1. monoclinic In$_4$PAs$_2$Sb (Pm), +1.5% biaxial strain in the (001) plane: rVV10 theoretical E$_g$ 0.00 eV
2. Co8GeN (P-42m): DFT-LDA DOS within ~0.2 eV of E$_F$ 1.083 states/eV per atom, spin polarization near the Fermi level -40.15 %, highest spin magnetic moment among all atomic sites 1.437 Bohr magnetons
3. monoclinic Zn$_2$SnGeN$_4$ (Pc), -1.5% biaxial strain in the (010) plane: HSE03 theoretical E$_g$ 1.75 eV
4. WSeTe, atomically thin sheet, +1.2% biaxial strain in its plane: r2SCAN meta-GGA ⟨d$_{NN}$⟩ 2.604 angstrom, distance between the outermost atomic planes 3.720 angstrom, shortest W–neighbor distance in the first coordination shell 2.541 angstrom, d$_{max}$ from W to its first coordination shell 2.733 angstrom
5. trigonal europium aluminum silicide (EuAl$_2$Si$_2$) (P$\bar{3}$m1): DFT (PBE) volume 21.3 Å³/atom; vs measured: volume 21.98 Å³/atom (293 K, diffraction)
6. hexagonal titanium tungsten aluminum carbide (TiWAlC) (P$\bar{6}$m2), at 8 GPa: DFT (PBE) DOS within ~0.2 eV of E$_F$ 0.527 states/eV per atom
7. orthorhombic tantalum molybdenum silicide (Ta$_2$MoSi$_6$) (C222): PET-OMAD-S (machine-learned potential) (remark: without LO-TO splitting) highest phonon wavenumber at q = 0 (without LO–TO splitting) 411 cm^-1
8. orthorhombic SnGeSi$_2$O$_8$ (Imm2), +2.4% biaxial strain in the (100) plane, other dimensions held: SevenNet-l3i5 (machine-learned potential) elastic strain energy 19.92 meV atom⁻¹, average of the two in-plane principal stresses (tension taken as positive) 13.17 GPa